Simulation summary

[HSE06] rhombohedral Ni3Cu intermetallic in No. 166, (11-20) surface plane, 7.4 Å thick (remark: doubtful: it includes the strain energy of another functional's geometry): surface energy σ = 1.84 J/m²
[r2SCAN] trigonal platinum nickel silicide (PtNi3Si5) in No. 156, neutral missing nickel atom (next to 4 Si), periodic cell with 36 atoms: mean outward NN displacement Δr around the defect = -0.140 Å, maximum displacement of a host atom from its unrelaxed position = 0.426 Å
[PBEsol] cubic indium germanide (In2Ge) in No. 225: average volume per atom = 25.9 Å³ per atom
[r2SCAN] rhombohedral actinium copper fluoride (AcCuF6) in No. 166, (11-20) surface plane, 10.7 Å thick: VBM depth below vacuum = 9.23 eV
[TM] Ag3Al7 intermetallic, (110) film, approx. thickness: 12 Å, orientation: {551} (parent cubic basis), substitution: Sn for outermost Al (remark: doubtful): mean density of states in a window of roughly ±0.2 eV centred on E_F = 0.341 states/eV per atom
[MEAM (force field)] CoPt3 in Pmmm: average volume per atom = 14.4 Å³ per atom [measured: CoPt3 (Pm-3m): volume = 14.06 Å³/atom (diffraction)]
[r2SCAN0] orthorhombic ZnSiO3 in No. 72: calculated maximum bandgap in the neighbourhood of the Fermi energy = 6.432 eV, calculated highest occupied to lowest unoccupied eigenvalue gap = 6.432 eV
[MS2] cubic magnesium mercury selenide (Mg3HgSe4) in No. 215 (remark: doubtful: it includes the strain energy of another functional's geometry): enthalpy of formation = -1.07 eV atom⁻¹
[PBEsol] cubic LaYCu2 intermetallic in No. 225, (110) surface plane, 9.9 Å thick: work function = 2.97 eV
[r2SCAN] rhombohedral Ca4Pt3Ag intermetallic in No. 166, neutral calcium-on-silver antisite, periodic cell with 32 atoms: mean density of states in a window of roughly ±0.4 eV centred on E_F = 0.350 states/eV per atom
[PBEsol] SrGaTaO5 in C2/c, (010) surface, 9.2 Å film: surface energy σ = 2.19 J/m²
[r2SCAN] monoclinic Zn4SeTe3 in No. 8: modulus of rigidity (Hill average) = 26.25 GPa, E_Hill = 67.58 GPa, Poisson's ratio ν_H in the Hill approximation = 0.287, longitudinal wave velocity of the polycrystalline aggregate = 3.963 km/s, transverse acoustic velocity v_T in polycrystalline form = 2.165 km/s, elastic-constant Debye temperature T_D = 240.2 K
[PBEsol] orthorhombic Sn2GeSi in No. 24: enthalpy of formation = 0.08 eV atom⁻¹
[LDA] trigonal tantalum tin sulfide (TaSn3S8) in No. 164, neutral missing sulfur atom (site 1 of 4), periodic cell with 36 atoms: mean density of states in a window of roughly ±0.4 eV centred on E_F = 0.176 states/eV per atom
[r2SCAN+SOC] hexagonal Hf4SnC2Se in No. 187 (remark: doubtful: it includes the strain energy of another functional's geometry): enthalpy of formation = -1.09 eV atom⁻¹
[HSEsol] lanthanum copper oxide (La3CuO6), (110) film, ca. 10 Å thick, in the ordered crystal's own setting, outermost O sites occupied by Se: electron affinity = 5.13 eV